ScNiSn (P-62m): calculated and measured properties

Lattice constant a
- calculated, r²SCAN: 7.141 Å
- experiment: 7.202 Å

Lattice constant c
- calculated, r²SCAN: 3.58 Å
- experiment: 3.533 Å